| crystal | space group | system | functional | cell volume per atom [Å³/atom] | lab value |
|---|---|---|---|---|---|
| Rb₃TeF | #221 | - | AM05 | 34.1 | - |
| MgCdSSe | #25 | +1.6% equibiaxial strain in (010) | PET-MAD-S 1.6+D3(BJ) (machine-learned potential) | 25.6 | - |
| ordered IrIn₀.₅Ga₀.₅ | #123 | - | MACE-MPA-0 (machine-learned potential) | 15.6 | - |
| CuInSe2 | I-42m | - | DFT-r2SCAN | 26.6 | CuInSe2 (I-42d): volume 24.26 Å³/atom (diffraction) |